Computed values

DFT (PBE) predicts that PdNiSi2 [P21] (-0.5% (010) biaxial strain) has a volume of 13.1 Å³ per atom.
r2SCAN+rVV10 predicts that NbReSTe3 [P3m1] has a formation energy of -0.27 eV per atom.
DFT (PBEsol) predicts that ZrSiO4 [F-43m] has a volume of 23.3 Å³ per atom. When ZrSiO4 (I41/amd) is measured, the volume is 10.99 Å³/atom (diffraction).
rev-vdW-DF2 gives 1T-TaSe2 [P-3m1] (-0.75% (0001) biaxial strain) (remark: without LO-TO splitting) a highest zone-center phonon of 262 cm⁻¹.